crystal, symmetry, experiment, theory, remark, result
LiCe2I6, P-1, -, HSE06, -, calculated direct gap E_g^dir 0.95 eV
monoclinic Y₅CuW₈O₃₂, "C2, monoclinic", -, r²SCAN, -, calculated direct gap E_g^dir 0.90 eV; calculated E_gap with SO coupling 0.85 eV
Ba2NdSbO6, R-3, -, HSE06, 4f levels left out, calculated direct gap E_g^dir 5.81 eV; calculated E_gap with SO coupling 5.73 eV; calculated SOC-corrected minimum direct gap 5.81 eV
rhombohedral MgAl₂Se₄, "R3̄m, rhombohedral", -, HSE06, -, calculated direct gap E_g^dir 2.09 eV; calculated E_gap with SO coupling 1.94 eV; calculated SOC-corrected minimum direct gap 1.94 eV
monoclinic Rh₂Cm₅O₁₂, "C2/m, monoclinic", -, HSE06, -, calculated direct gap E_g^dir 0.26 eV
Rb3Ag2Cl5, Immm, -, HSE06, -, calculated direct gap E_g^dir 4.40 eV; calculated E_gap with SO coupling 3.63 eV
tetragonal RbKAu₂F₈, "I4̄, tetragonal", -, r²SCAN, -, calculated direct gap E_g^dir 3.02 eV; calculated E_gap with SO coupling 2.72 eV
La3NpP2N8, P-3m1, -, HSE06, -, calculated direct gap E_g^dir 1.96 eV
Na6PoO6, R-3, -, HSE06, -, calculated direct gap E_g^dir 2.91 eV; calculated E_gap with SO coupling 2.82 eV; calculated SOC-corrected minimum direct gap 2.93 eV
monoclinic CaMgSi, "P2₁/m, monoclinic", CaMgSi (Pnma): band gap 0.26 eV (photoemission), HSE06, -, calculated direct gap E_g^dir 0.46 eV; calculated E_gap with SO coupling 0.46 eV; calculated SOC-corrected minimum direct gap 0.46 eV
triclinic C₃₆H₁₆F₁₀O₂, "P1̄, triclinic", -, HSE06, -, calculated direct gap E_g^dir 2.42 eV; calculated E_gap with SO coupling 2.42 eV
orthorhombic RbHSeO₄, "P2₁2₁2₁, orthorhombic", -, HSE06, -, calculated direct gap E_g^dir 6.01 eV; calculated E_gap with SO coupling 6.01 eV
K2LiIrCl6, P-3m1, -, HSE06, -, calculated direct gap E_g^dir 3.46 eV; calculated E_gap with SO coupling 3.33 eV; calculated SOC-corrected minimum direct gap 3.35 eV
monoclinic PuICl, "C2/m, monoclinic", -, HSE06, -, calculated direct gap E_g^dir 0.23 eV
monoclinic CuFeAlO₄, "P2₁, monoclinic", -, HSE06, -, calculated direct gap E_g^dir 3.27 eV
CaIr2O6, P-31m, -, HSE06, -, calculated direct gap E_g^dir 1.49 eV
C7H4N4O3Zn, P21/c, -, HSE06, -, calculated direct gap E_g^dir 4.57 eV; calculated E_gap with SO coupling 4.57 eV
BaCuAsSe3, P21/m, -, HSE06, -, calculated direct gap E_g^dir 0.88 eV; calculated E_gap with SO coupling 0.77 eV; calculated SOC-corrected minimum direct gap 0.84 eV
tetragonal Na₄OAt₂, "I4/mmm, tetragonal", -, HSE06, -, calculated direct gap E_g^dir 2.97 eV; calculated E_gap with SO coupling 2.57 eV; calculated SOC-corrected minimum direct gap 2.57 eV
monoclinic CsBeAs, "C2/m, monoclinic", -, HSE06, -, calculated direct gap E_g^dir 2.40 eV; calculated E_gap with SO coupling 2.15 eV
Cs2CeCl6, P-3m1, -, HSE06, -, calculated direct gap E_g^dir 3.21 eV; calculated E_gap with SO coupling 3.13 eV
monoclinic C₁₀H₇FN₂O₂, "P2₁, monoclinic", -, r2SCAN+rVV10, -, calculated direct gap E_g^dir 2.59 eV
tetragonal BaSe₃, "P4̄2₁m, tetragonal", "smallest direct gap 1.7 eV (powder, optical absorption edge), band gap 1.6 eV (powder, optical absorption edge)", GW (G0W0@r2SCAN), -, calculated direct gap E_g^dir 2.37 eV; Z(VBM) 0.76; quasi-particle pole strength at the conduction band bottom 0.78; calculated E_gap with SO coupling 2.22 eV; calculated SOC-corrected minimum direct gap 2.32 eV
rhombohedral Cs₂Pt(IO₃)₆, "R3̄, rhombohedral", -, HSE06, -, calculated direct gap E_g^dir 4.04 eV; calculated E_gap with SO coupling 3.86 eV; calculated SOC-corrected minimum direct gap 3.96 eV
monoclinic AcCoAsO₆, "C2, monoclinic", -, HSE06, -, calculated direct gap E_g^dir 3.04 eV; calculated E_gap with SO coupling 3.03 eV
triclinic C₁₂H₁₀ClIN₂, "P1̄, triclinic", -, HSE06, -, calculated direct gap E_g^dir 2.54 eV; calculated E_gap with SO coupling 2.28 eV; calculated SOC-corrected minimum direct gap 2.28 eV
orthorhombic CsCdInF₆, "Imma, orthorhombic", -, r²SCAN, -, calculated direct gap E_g^dir 4.11 eV
monoclinic Rb₃Ac₂NpS₆, "C2/m, monoclinic", -, HSE06, -, calculated direct gap E_g^dir 2.34 eV
orthorhombic SrLaAgSe₃, "Pnma, orthorhombic", -, HSE06, -, calculated direct gap E_g^dir 2.32 eV; calculated E_gap with SO coupling 2.23 eV
trigonal K₃RuCl₂F₆, "P3̄m1, trigonal", -, HSE06, -, calculated direct gap E_g^dir 2.09 eV
monoclinic BaHgF₄, "C2/c, monoclinic", -, r²SCAN, -, calculated direct gap E_g^dir 3.21 eV; calculated E_gap with SO coupling 3.06 eV
elpasolite Cs₂LiUCl₆, -, -, r2SCAN+U, -, calculated direct gap E_g^dir 2.52 eV; calculated E_gap with SO coupling 2.17 eV